Simulation summary

B2AsN in Cm by GFN1-xTB (tight binding) => volume per atom 9.3 Å³ per atom
RuNi₂Cu₂ in C2/m by SevenNet-l3i5 (machine-learned potential) => volume per atom 11.7 Å³ per atom
Ge₃STe₂ in Cm by SevenNet-0 (machine-learned potential) (remark: doubtful: it relaxed to a cell whose proportions differ from the given one's by over 8%) => volume per atom 27.5 Å³ per atom
brucite H₂MgO₂ by PBE+D4 => volume per atom 8.0 Å³ per atom [expt.: volume = 8.15 Å³/atom (diffraction)]